Task: estimate the r2SCAN with independent particles and HSE06's gap result for Li2B2Se5 (Cmcm, No. 63) (gap: HSE06, wavelength: 589, thickness: 500).
Answer: spread of the absorption onset energy E_onset between polarisations 0.24 eV, α(589 nm) 0.00 per μm, maximum theoretical power conversion efficiency (PCE) of a solar absorber layer 500 nm thick 3.4 %, high-frequency dielectric constant ε_∞ in the independent-particle approximation 5.20 and V_d 10.7

Task: estimate the the RPA on the volume (on r2SCAN's orbitals) result for BaAg2GeTe4 (I222, No. 23).
Answer: V_RPA 32.18 Å³ per atom

In the lab, Cs2NaAlF6 (R-3m) shows a volume of 16.46 Å³/atom (diffraction).
Q: What does DFT-r2SCAN give for Cs2NaAlF6 (Fm-3m, No. 225)?
A: The V/N is 15.9 Å³ per atom.

Q: What does G0W0@r2SCAN (with r2SCAN's spin-orbit coupling added) give for BeGeP2 (I-42d)?
A: The computed minimum direct band gap (G0W0+SOC) is 2.08 eV and the computed difference between the direct and fundamental band gaps (G0W0+SOC) is 0.29 eV.

Task: estimate the DFT-r2SCAN result for SrPd2As2 (I4/mmm, No. 139).
Answer: V/N 19.9 Å³ per atom

Task: estimate the derived from VASP (r2SCAN) and from the RPA on formation and cohesion (on r2SCAN's orbitals) result for Ti2InN MAX phase.
Answer: RPA correction to the DFT formation energy 0.125 eV/atom

Q: What does r2SCAN+rVV10 give for Y2TeS2 (Immm, No. 71)?
A: The incompressibility is 52 GPa.

Q: What does r2SCAN+rVV10 give for the (001) surface plane of LiIn3As2S2 (P-4m2, No. 115) (remark: may be polar)?
A: The γ_surf is 0.99 J m-2.